tetragonal B2PAs in I-42d, No. 122, -1.5% uniaxial strain along [110] / PET-MAD-S 1.6 (machine-learned potential) / volume 12.5 Å³ per atom
orthorhombic Ta2Ru3 in Fmmm, No. 69 / r2SCAN+D3(BJ)-ATM / volume 15.5 Å³ per atom
orthorhombic Cd2ZnSe3 in Imm2, No. 44 / DFT (PBEsol) / volume 26.1 Å³ per atom
Zr2RuHg in P4/mmm / optB86b-vdW / volume 19.3 Å³ per atom
orthorhombic BaSr in Cmmm, No. 65 / SG4 / volume 56.0 Å³ per atom
Ta6AlGa in Pm-3 / r2SCAN meta-GGA / volume 17.3 Å³ per atom
tetragonal NaCa2AsO in P4/mmm, No. 123 / mBEEF / volume 19.8 Å³ per atom
orthorhombic HfNi4Ga in Cmmm, No. 65 / SevenNet-0 (machine-learned potential) / volume 13.2 Å³ per atom
monoclinic CsCdAs in C2/m, No. 12 / r2SCAN meta-GGA / volume 36.8 Å³ per atom
tetragonal MnAlPb in I4mm, No. 107 / r2SCAN meta-GGA (remark: doubtful: it relaxed to a cell whose proportions differ from the given one's by over 8%) / volume 20.4 Å³ per atom
rhombohedral Sc3AlO6 in R-3, No. 148 / MACE-MPA-0 (machine-learned potential) / volume 11.3 Å³ per atom
orthorhombic Ga2AlNSb2 in Imm2, No. 44 / r2SCAN+SOC / volume 21.2 Å³ per atom
tetragonal NaO4Cl in I-42m, No. 121 / HSE06 hybrid DFT / volume 13.5 Å³ per atom [experiment: NaO4Cl (Cmcm): volume = 13.58 Å³/atom (diffraction)]
cubic ZrRuFePb in F-43m, No. 216 / HSE06 hybrid DFT / volume 16.4 Å³ per atom
hexagonal Mn2Ge in P6_3/mmc, No. 194, +0.5% biaxial strain in the (0001) plane / rev-vdW-DF2 / volume 12.6 Å³ per atom
hexagonal CoCN2 in P6_3/mmc, No. 194 / PET-OMat-S (machine-learned potential) / volume 9.1 Å³ per atom
tetragonal BaZrN2 in P4/nmm, No. 129 / PET-OMat-S (machine-learned potential) / volume 18.6 Å³ per atom
tetragonal PbGeSe2 in P4/nmm, No. 129 / HSEsol / volume 25.3 Å³ per atom
monoclinic WO2 in P2_1/c, No. 14 / PET-MAD-S 1.6 (machine-learned potential) / volume 9.8 Å³ per atom [experiment: volume = 11.09 Å³/atom (diffraction)]
TiSiO4 in Cmmm, at 20 GPa / vdW-DF3-opt1 / volume 8.6 Å³ per atom
tetragonal PdCuGa2 in P4/mmm, No. 123 / r2SCAN meta-GGA / volume 14.0 Å³ per atom
monoclinic Sn7GeAs8Se8 in P2, No. 3, at 1 GPa / rVV10 / volume 28.7 Å³ per atom
hexagonal ZrNi2Ag3 in P6/mmm, No. 191 / HSE06 hybrid DFT / volume 16.7 Å³ per atom
8H-SiC in P6_3mc, No. 186, at 4 GPa / r2SCAN+D4 / volume 10.1 Å³ per atom [experiment: SiC (8-layer polytype, P63mc) at ambient pressure: volume = 10.34 Å³/atom (diffraction)]
rhombohedral Ga6AlP3As4 in R3m, No. 160 / DFT (PBEsol) / volume 21.6 Å³ per atom
tetragonal Mo2Ni in I4/mcm, No. 140 / vdW-DF / volume 14.7 Å³ per atom
orthorhombic CdPtSn2O6 in Cmmm, No. 65 / PET-OMat-S (machine-learned potential) / volume 13.1 Å³ per atom
tetragonal Cu3Si in I4/mmm, No. 139 / PET-MAD-S 1.6 (machine-learned potential) / volume 11.6 Å³ per atom
HfTa3Nb4 in P4/mmm / r2SCAN meta-GGA / volume 18.5 Å³ per atom
cubic Ag3PS4 in P-43m, No. 215, +0.5% biaxial strain in the (111) plane / CAM-B3LYP / volume 22.7 Å³ per atom [experiment: unstrained Ag3PS4 (Pmn21): volume = 21.32 Å³/atom (diffraction)]
trigonal RbMoTeO6 in P312, No. 149 / MACE-MPA-0 (machine-learned potential) / volume 18.1 Å³ per atom
cubic CuHf3N4 in Pm-3m, No. 221 / DFT (PBEsol) / volume 11.0 Å³ per atom